Computed values

formula, symmetry, case, theory, result, lab value
monoclinic Sn2GeSiO8, "C2/m, no. 12", -, r2SCAN, cell parameter a 9.055 Å; unit cell dimension b 6.002 Å; cell parameter along the c axis 4.544 Å, -
trigonal Cd4As2S, "P3m1, no. 156", -, PBEsol, cell parameter a 4.447 Å; cell parameter along the c axis 11.64 Å; density 5.258 g/cm3; avg. NN distance r_NN 2.514 Å; shortest interatomic distance d_min 2.392 Å, -
Ni2Au3Al3, P4mm, -, PBEsol, cell parameter a 3.250 Å; cell parameter along the c axis 10.90 Å; density 11.38 g/cm3; avg. NN distance r_NN 2.559 Å; shortest interatomic distance d_min 2.456 Å, -
tetragonal WGeSi, "I4mm, no. 107", "point defect In_Si, 1 in 9", PBEsol, cell parameter a 3.277 Å; cell parameter along the c axis 8.094 Å; average distance from the dopant site to its 10 nearest neighbors 2.739 Å; per-atom volume change ΔV/V_0 2.222 %, -
filled skutterudite LaOs4As12, -, "point defect Zn_As, 1 in 24", r2SCAN, cell parameter a 8.590 Å; average distance from the dopant site to its 4 nearest neighbors 2.633 Å; per-atom volume change ΔV/V_0 0.468 %, -
Na4AsBr, I4/mmm, "S substituting for Br, 1 in 4", PBE, cell parameter a 6.744 Å; cell parameter along the c axis 7.599 Å; average distance from the dopant site to its 8 nearest neighbors 2.857 Å; per-atom volume change ΔV/V_0 -1.476 %, -
rhombohedral GeSi7, "R3, no. 146", "point defect As_Ge, 1 in 4", r2SCAN, cell parameter a 9.446 Å; cell parameter along the c axis 5.769 Å; average distance from the dopant site to its 4 nearest neighbors 2.447 Å; per-atom volume change ΔV/V_0 -0.220 %, -
cubic perovskite KZnF3, "Pm-3m, no. 221", -, PBE, cell parameter a 4.132 Å; density 3.800 g/cm3; avg. NN distance r_NN 2.237 Å; average distance between K and its 12 nearest neighbours 2.922 Å, "a = 4.056 Å, density = 4.02 g/cm³ (perovskite)"
B2 CoAl, "Pm-3m, no. 221", -, PBEsol, cell parameter a 2.830 Å, a = 2.86 Å (CsCl type)
orthorhombic TaC, "Immm, no. 71", -, PBE, cell parameter a 3.165 Å; unit cell dimension b 3.167 Å; cell parameter along the c axis 4.481 Å; density 14.27 g/cm3; avg. NN distance r_NN 2.239 Å; average distance between Ta and its 6 nearest neighbours 2.239 Å, "TaC (fcc, Fm-3m): density = 14.48 g/cm³"
hexagonal Zr2NiAs2, "P63/mmc, no. 194", "point defect Sc_Zr, 8.33% Sc", PBEsol, cell parameter a 3.911 Å; cell parameter along the c axis 12.92 Å; average distance from the dopant site to its 9 nearest neighbors 2.803 Å; per-atom volume change ΔV/V_0 0.039 %, -
2H-GaSb, -, -, PBEsol, cell parameter a 4.307 Å; cell parameter along the c axis 7.099 Å; density 5.576 g/cm3; avg. NN distance r_NN 2.643 Å; shortest interatomic distance d_min 2.643 Å, "GaSb (cubic, F-43m): density = 5.61 g/cm³"